r2SCAN run on Mg2AgGeTe4 (I-42m), neutral Ge vacancy, 32-atom cell finished: density of states within about 0.4 eV of the Fermi level = 0.131 states/eV per atom
r2SCAN run on Zr₄NbGa₃ (I4/mcm), (101) slab, 9.4 Å film finished: density of states within about 0.2 eV of the Fermi level = 0.962 states/eV per atom
PBEsol run on BaPt₂Ga₂ (I4/mmm) finished: density of states within about 0.4 eV of the Fermi level = 0.549 states/eV per atom
WC run on AgCuAu2Sn2 (Immm), (100) surface, 6.0 Å film (remark: doubtful: it includes the strain energy of another functional's geometry) finished: surface energy = 1.02 J/m2
mBEEF run on Mo₃ReSe₈ (Imm2), Se-site As (site 4 of 4), 1 in 16 finished: density of states within about 0.4 eV of the Fermi level = 0.205 states/eV per atom
HISS run on Sc₂ZnVO₆ (P1) finished: calculated gap between filled and empty levels = 4.091 eV, largest spin moment on one atom = 0.820 μB
rMS-RPBEl run on CaIr₂B₂ (Fddd), (010) slab, 9.2 Å film finished: work function = 4.27 eV
PET-MAD-S 1.6+D3(BJ) (machine-learned potential) run on zirconium molybdate (C2/m) finished: volume = 14.6 Å³/atom; vs experimental value: ZrMo2O8 (C2/c): volume = 13.00 Å³/atom (diffraction)
LDA run on Mg₂Au₂Ag (P4/mbm), neutral Au monovacancy, 30-atom cell finished: density of states within about 0.4 eV of the Fermi level = 0.313 states/eV per atom
HISS run on Nb₈Co (I4/mmm), (100) slab, 19.2 Å film finished: density of states within about 0.2 eV of the Fermi level = 0.735 states/eV per atom
r2SCAN run on AuInCr₄S₈ (F-43m), neutral Cr monovacancy, 28-atom cell finished: net spin moment of the cell = 18 μB, largest spin moment on one atom = 2.900 μB
PBEsol run on Li₃SmBi₂ (P-3m1), (10-10) slab, 4.1 Å film (remark: doubtful) finished: density of states within about 0.2 eV of the Fermi level = 1.898 states/eV per atom
r2SCAN run on rutile-type silica, (100) slab, 6.3 Å film finished: ionization energy = 9.15 eV; vs experimental value: SiO2 (amorphous): ionisation energy = 9.4 eV
r2SCAN run on Ba2Pt4InSn (P-3m1) finished: density of states within about 0.4 eV of the Fermi level = 0.418 states/eV per atom
r2SCAN+rVV10 run on La3Ni7Cu2 (C2/m), (100) surface, 8.2 Å film finished: work function = 3.46 eV
PBEsol run on RhNi₃ (Pm-3m), (111) slab, 8.2 Å film finished: mean distance to the nearest neighbour = 2.485 Å, distance between the film's outermost nuclei = 6.187 Å, shortest distance between two atoms = 2.478 Å
HSE12s run on Sc3SeS2 (Immm), (100) surface, 7.4 Å film (remark: doubtful: it includes the strain energy of another functional's geometry) finished: surface energy = 0.97 J/m2
HSE06 run on TiIrPt2 (P4/mmm), Ag substituting for Pt, 1 in 16 finished: density of states within about 0.4 eV of the Fermi level = 0.379 states/eV per atom
HSE06 run on Fr5Br2I3 (C2/m), (110) surface, 20.3 Å film finished: surface energy = 0.17 J/m2
r2SCAN run on Ta₂NbAl₂, film, in (100) orientation,, about 14 Å thick (on the ordered crystal's own axes), with Zn for the outermost Al finished: work function = 4.29 eV
PBEsol run on In₅N₂PAs₂ (R3m), (11-20) slab, 5.9 Å film finished: calculated smallest direct gap = 0.545 eV
PET-OMAD-S (machine-learned potential) run on Sc₃PtGa₂Al₃ (P-62m), neutral Sc-on-Al antisite defect, 27-atom cell, from the pure elements finished: formation energy = 0.83 eV
PBEsol run on TiPtAl₅ (P4/mmm), Al-site Si (12-fold site), 1 in 20 finished: density of states within about 0.4 eV of the Fermi level = 0.501 states/eV per atom
HSE06 run on Mg2CdZn2Se5 (Imm2), (100) surface, 6.2 Å film finished: ionization energy = 6.38 eV